{"compound": "ordered GaSe0.25S0.75", "space_group": "R3m", "method": "DFT (r2SCAN)", "formation energy [eV atom⁻¹]": -0.75}
{"compound": "KRh3O6", "space_group": "P-6m2", "method": "DFT (r2SCAN)", "formation energy [eV atom⁻¹]": -1.07}
{"compound": "ordered In0.75Al0.25N", "space_group": "Pmn2_1", "method": "DFT (r2SCAN)", "formation energy [eV atom⁻¹]": -0.47}
{"compound": "ZnBeI4", "space_group": "Pnma", "method": "r2SCAN+rVV10", "formation energy [eV atom⁻¹]": -0.63}
{"compound": "Al13Mg16", "space_group": "I-43m", "method": "DFT (r2SCAN)", "formation energy [eV atom⁻¹]": 0.00}
{"compound": "AlNbNi6", "space_group": "P6_3/mmc", "method": "DFT (r2SCAN)", "formation energy [eV atom⁻¹]": -0.31}
{"compound": "B4MoOs", "space_group": "P-6m2", "method": "DFT (r2SCAN)", "formation energy [eV atom⁻¹]": -0.31}
{"compound": "AsCo5", "space_group": "P4/mmm", "method": "DFT (r2SCAN)", "formation energy [eV atom⁻¹]": 0.08}
{"compound": "BaKN3W", "space_group": "Cmce", "method": "hybrid DFT (HSE06)", "formation energy [eV atom⁻¹]": -0.77}
{"compound": "RbKHfO2(O2)", "space_group": "Pca21", "method": "DFT (r2SCAN)", "formation energy [eV atom⁻¹]": -2.34}
{"compound": "Ca2LaV2O7", "space_group": "Cmc21", "method": "DFT (r2SCAN)", "formation energy [eV atom⁻¹]": -3.17}
{"compound": "Y4Sc3S8", "space_group": "I4/mmm", "method": "DFT (PBEsol)", "formation energy [eV atom⁻¹]": -2.10}
{"compound": "AlLi2Ta", "space_group": "P4mm", "method": "DFT (r2SCAN)", "formation energy [eV atom⁻¹]": 0.02}
{"compound": "In3KZr4", "space_group": "P-4m2", "method": "r2SCAN+rVV10", "formation energy [eV atom⁻¹]": -0.21}
{"compound": "tin diselenide (SnSe2)", "space_group": "I4_1/acd", "experiment": "SnSe2 (P-3m1): formation enthalpy = -120 kJ/mol (298 K, thermochemical tables)", "method": "r2SCAN+rVV10", "formation energy [eV atom⁻¹]": -0.37}
{"compound": "SeTb2Te2", "space_group": "Pnma", "method": "r2SCAN+rVV10", "formation energy [eV atom⁻¹]": -1.79}